Calculated properties

- VCoSb (#216), spin-parallel state: r²SCAN net magnetic moment μ 0.33 μB/atom; vs measured: VCoSb (C1b, F-43m): saturation moment per atom 0.06 μB (annealed at 850 C, weak itinerant ferromagnet, static magnetization)
- half-Heusler ErNiSb: r²SCAN net magnetic moment μ 1.00 μB/atom
- Co2NiGeSi2 (P4/mmm): DFT-LDA net magnetic moment μ 0.08 μB/atom
- Pt4Co4Ga (#139): HSE net magnetic moment μ 1.04 μB/atom
- praseodymium gallate (#221): DFT-LDA net magnetic moment μ 0.40 μB/atom
- Fe2MnPd (#225), under 20 GPa pressure: HSE net magnetic moment μ 2.52 μB/atom
- MnGeF4 (C2/c): HSE net magnetic moment μ 0.83 μB/atom
- HfNbMoS6 (#146): r²SCAN (remark: not the ground state) net magnetic moment μ 0.31 μB/atom
- Ni9AuSn2 (P4/mmm): r²SCAN net magnetic moment μ 0.21 μB/atom
- Mn2Cr3AlS8 (R-3m): rMS-RPBEl net magnetic moment μ 0.07 μB/atom
- Mn4GaAl3 (#47), collinear AFM, moments changing sign from one (100) plane to the next: r²SCAN net magnetic moment μ 0.00 μB/atom
- CaMgMn4O10 (#38): vdW-DF-cx (remark: not the ground state) net magnetic moment μ 0.71 μB/atom
- BaCaRuInO6 (#216), with the lattice vectors of BaCaRuAlO6: GGA-PBEsol net magnetic moment μ 0.30 μB/atom
- Cd2Mn2SeTe3 (#156), with the lattice vectors of Cd2Zn2SeTe3: DFT-LDA net magnetic moment μ 1.24 μB/atom
- KTi2F7 (#65): r2SCAN+rVV10 net magnetic moment μ 0.20 μB/atom
- NaMoF6 (#225): GGA-PBEsol net magnetic moment μ 0.12 μB/atom
- La2NiZrO6 (R-3): r2SCAN+rVV10 (remark: not the ground state) net magnetic moment μ 0.20 μB/atom
- Co (Fm-3m), -1% uniaxial strain along [001]: HISS net magnetic moment μ 1.77 μB/atom; vs measured: unstrained Co (fcc, Fm-3m): saturation moment per atom 1.753 μB (0 K)
- MoCo2Al (#225): GGA-PBEsol net magnetic moment μ 0.62 μB/atom
- CaReF6 (#148), uniaxial [0001] strain of -2.4%: GGA-PBEsol net magnetic moment μ 0.38 μB/atom
- CrPt6Sb (#123): DFT-LDA net magnetic moment μ 0.42 μB/atom
- DyPdAl2 (#63): r²SCAN net magnetic moment μ 1.30 μB/atom
- PbVO3 (#11), ferromagnetic order: r²SCAN net magnetic moment μ 0.20 μB/atom
- B20 manganese monogermanide, uniaxial [001] strain of +1.5%: GGA-PBEsol net magnetic moment μ 0.95 μB/atom; vs measured: unstrained MnGe (cubic B20 (FeSi type), P213): saturation moment per atom 1 μB (ceramic, high-field magnetisation)
- LiOsCl6 (R-3): GGA-PBEsol net magnetic moment μ 0.37 μB/atom
- Rb2CuCrCl6 (#164), spin-parallel state: mBEEF net magnetic moment μ 0.30 μB/atom
- cubic potassium manganese chloride: DD-r2SCANH net magnetic moment μ 0.00 μB/atom
- GdSc2ZnN (#123), under 10 GPa pressure: TM net magnetic moment μ 1.49 μB/atom
- BaSrRu2O6 (Imm2): HSE net magnetic moment μ 0.40 μB/atom
- La2MnIr4As3 (P-4m2): HSE (remark: not the ground state) net magnetic moment μ 0.43 μB/atom
- Co2PtPd (P4/mmm), spins alternating (100) planes: HSE net magnetic moment μ 0.00 μB/atom
- FGT (#194): DFT-LDA net magnetic moment μ 1.11 μB/atom; vs measured: saturation moment per atom 0.7391 μB (2 K, vibrating-sample magnetometry)